First-principles data

| Compound | Space group | System | lab value | Functional | Remark | Result |
|---|---|---|---|---|---|---|
| Be2Co2Fe4NbSc3 | Cm, monoclinic | - | - | BEEF-vdW | - | volume 13.4 Å^3/atom |
| ZnSiN2 | I-42d | - | - | r2SCAN meta-GGA | - | magnetic moment 0.00 μ_B/atom |
| SiO2 | R-3, rhombohedral | - | SiO2 (P3221): volume = 12.56 Å³/atom (diffraction) | r2SCAN+rVV10 | - | volume 16.5 Å^3/atom |
| Zr2MgO2N2 | F-43m, cubic | - | - | HSE06 hybrid DFT | - | calculated min. direct gap 3.46 eV |
| Ga3S4 | R-3m | - | - | r2SCAN+rVV10 | - | ρ 4.33 g/cm3; ΔE vs. competing phases 145 meV per atom; crystal binding energy relative to isolated atoms 3.72 eV/atom; density of states at the Fermi level 0.14 per eV per atom |
| AlDy2FrO5 | P212121, orthorhombic | - | - | r2SCAN meta-GGA | - | ρ 8.18 g/cm3; ΔE vs. competing phases 202 meV per atom |
| W2PoO8 | Fd-3m, cubic | - | - | r2SCAN meta-GGA | - | ρ 3.66 g/cm3; ΔE vs. competing phases 150 meV per atom; crystal binding energy relative to isolated atoms 5.54 eV/atom |
| Ca2OSe | Pmmm, orthorhombic | - | - | r2SCAN meta-GGA | - | magnetic moment 0.00 μ_B/atom |
| OsMn | Pm-3m, cubic | - | - | r2SCAN meta-GGA | - | lowest energy among non-FM spin configurations, referenced to FM 73.8 meV per magnetic atom |
| Sn6Ag3As | P3, trigonal | - | - | r2SCAN meta-GGA | - | ρ 6.65 g/cm3; ΔE vs. competing phases 63 meV per atom; crystal binding energy relative to isolated atoms 3.06 eV/atom; density of states at the Fermi level 0.23 per eV per atom |
| InV2Ti | Fm-3m, cubic | - | - | r2SCAN meta-GGA | - | maximum local magnetic moment 2.48 Bohr magnetons; net magnetization 0.13 T; absolute DOS spin polarization at EF 37 %; lowest energy among non-FM spin configurations, referenced to FM -360 meV per magnetic atom |
| IrHfAg2O5 | P1, triclinic | - | - | r2SCAN meta-GGA | the magnetic order is undecided | maximum local magnetic moment 0.53 Bohr magnetons; net magnetization 0.05 T; absolute DOS spin polarization at EF 11 %; lowest energy among non-FM spin configurations, referenced to FM 0.0 meV per magnetic atom |
| CrTiNb8O7 | P4/mmm | - | - | r2SCAN meta-GGA | - | modulus of rigidity 121 GPa; elastic modulus 306 GPa |
| TaSiO4 | P321 | - | - | r2SCAN meta-GGA | - | E_f -2.91 eV/atom |
| Fe9NiAgF30 | P-1, triclinic | - | - | r2SCAN+U | - | ρ 3.68 g/cm3; ΔE vs. competing phases 15 meV per atom |
| RhCo2 | Fd-3m, cubic | (211) surface | - | r2SCAN meta-GGA | - | specific surface energy 2.47 J/m2 |
| Fe2NiO4 | Pmma, orthorhombic | - | Fe2NiO4 (Fd-3m): Young's modulus = 180 GPa; Fe2NiO4 (trevorite, Fd-3m): shear modulus = 71.3 GPa (ultrasonic) | r2SCAN+U | - | modulus of rigidity 74 GPa; elastic modulus 195 GPa |
| RbFr2Sb | F-43m, cubic | - | - | r2SCAN+rVV10 | - | E_f -0.50 eV/atom |
| SnBiF5 | P21/c, monoclinic | - | - | r2SCAN+rVV10 | - | volume 14.9 Å^3/atom |
| Nb2ThCaO8 | C2, monoclinic | - | - | r2SCAN meta-GGA | - | modulus of rigidity 53 GPa; elastic modulus 139 GPa |
| MnNi2O4 | P-1, triclinic | - | - | r2SCAN+U | - | ρ 5.47 g/cm3 |
| Hf2S5 | P-1 | - | - | r2SCAN+rVV10 | - | calculated bandgap 1.64 eV |
| Er2Al3N5 | R-3m | - | - | r2SCAN meta-GGA | - | ρ 7.79 g/cm3; ΔE vs. competing phases 371 meV per atom |
| Fe2LiSbO6 | Cmc21, orthorhombic | - | - | r2SCAN+U | - | energy by which the lowest altermagnetic ordering is favored over its best non-AM competitor -4.3 meV per magnetic atom |